Simulation summary

BaNb2O6 (P-3c1), no spin by r2SCAN → V/N 15.7 Å³/atom [experimental value: BaNb2O6 (P21/c): volume = 13.86 Å³/atom (diffraction)]
iron(III) oxide (C2/m) by r²SCAN+U → V/N 11.0 Å³/atom [experimental value: Fe2O3 (R-3c): volume = 10.04 Å³/atom (diffraction)]